Calculated properties

Compound  Space group  System  Theory  Remark  Result  experiment
O8 Si1 Ti3  P2/m  -  PET-MAD-S 1.6+D3(BJ) (machine-learned potential)  -  volume 10 Å³ per atom  -
θ-Al2O3  C2/m  +3% uniaxial strain along [010]  PBE  doubtful  hole mass (harmonic mean over directions) 5.138 m_e  -
barium scandium niobium oxide (Ba2ScNbO6)  Pmm2  +2.4% equibiaxial strain in (010)  rev-vdW-DF2  -  hole mass (harmonic mean over directions) 1.821 m_e  -
tin titanium oxide (SnTiO3)  Amm2  under 10 GPa  r2SCAN  -  electron effective mass 0.88 electron masses  -
titanium tin telluride (TiSnTe4)  P2/m  using the ZrSnTe4 cell parameters  LDA  -  calculated band gap 0.0 eV  -
S2 Se2 Ta1 W1  C2/m  -  PBE+D3(BJ)  -  formation energy -0.7 eV per atom  -
Al1 B1 Ga2 N4  P3m1  -  HSE06@PBE  -  calculated band gap 4.3 eV  -
ordered MoS1.5Se0.5  P-6m2  -  PBE+D3(BJ)  -  density 5.692 g/cm³; mean distance to the nearest neighbour 2.432 Å; lattice constant a 3.179 Å; lattice constant c 24.48 Å; mean distance from the Mo site to its 6 nearest neighbours 2.432 Å  -
F2 Ni1 O3 V1  Cmcm  -  PBE+U  -  magnetic moment 0.4 μB per atom  -
IrCo2PtSi4  Pm  -  PBE  -  density of states within about 0.2 eV of the Fermi level 0.284 states/eV per atom  -
ordered Cd0.5Hg0.5InAlO4  Pm  -2.4% equibiaxial strain in (001)  PET-OMAD-S (machine-learned potential)  -  volume 12 Å³ per atom  -
wurtzite GaN  -  -  PW91  -  shear modulus (Hill average) 99.51 GPa; Young's modulus (Hill average) 253.2 GPa; elastic constant C11 330.6 GPa; elastic constant C12 130.2 GPa; elastic constant C13 96.96 GPa; elastic constant C33 357.9 GPa  shear modulus = 118 GPa, Young's modulus = 294 GPa, C11 = 390 GPa (wurtzite), C12 = 145 GPa (single crystal, 300 K), C13 = 110 GPa (wurtzite, 298 K), C33 = 398 GPa (wurtzite, single crystal, bulk)
gallium aluminum arsenide (GaAl2As3)  P-3m1  -  PET-OMat-S (machine-learned potential)  -  shear modulus (Hill average) 29.78 GPa; Young's modulus (Hill average) 78.75 GPa; elastic constant C11 116.0 GPa; elastic constant C12 46.94 GPa; elastic constant C13 60.59 GPa; elastic constant C33 96.50 GPa  -
niobium zirconium oxide (NbZr2O6)  I4/mmm  (110) in-plane biaxial strain of +3.6%, no out-of-plane cell relaxation  LAK  -  density of states within about 0.2 eV of the Fermi level 0.582 states/eV per atom  -
Ge2 La1 O6 Ta1  P4/mmm  -  PBEsol  -  density 6.085 g/cm³; mean distance to the nearest neighbour 2.215 Å; lattice constant a 4.237 Å; lattice constant c 8.528 Å; mean distance from the La site to its 6 nearest neighbours 2.197 Å  -
Bi1 I6 Sb1  -  2D sheet  r2SCAN  -  electron affinity 3.9 eV  -
iridium zinc nitride (Ir3ZnN)  Pm-3m  -  RPBE  -  density of states within about 0.2 eV of the Fermi level 0.778 states/eV per atom  -
Mo1 Se1 Te1  -  2D sheet  r2SCAN  -  calculated smallest direct gap 1.330 eV  -
Al1 B1 N2  Cm  -  GW (G0W0@PBE)  -  calculated smallest direct gap 6.029 eV  -
bismuth lead tantalum oxide (BiPb2TaO6)  C2/m  -  PET-OMat-S (machine-learned potential)  -  bulk modulus 118 GPa  -
ordered InP0.25As0.5Sb0.25  R3m  +2% equibiaxial strain in (0001)  PBEsol  -  energy relative to the unstrained cell 7.574 meV/atom; mean in-plane stress, positive in tension 2.025 GPa  -
indium gallium phosphide (InGa5P6)  Cm  -  r2SCAN  -  formation energy -0.5 eV per atom  -
HfSnS2Se2  -  sheet, +1.5% uniaxial strain along a shortest lattice vector, other dimensions held  HSEsol  doubtful  electron affinity 6.2 eV  -
ordered Na0.5Li0.5NbS3  R32  -  SevenNet-0 (machine-learned potential)  -  formation energy -0.8 eV per atom  -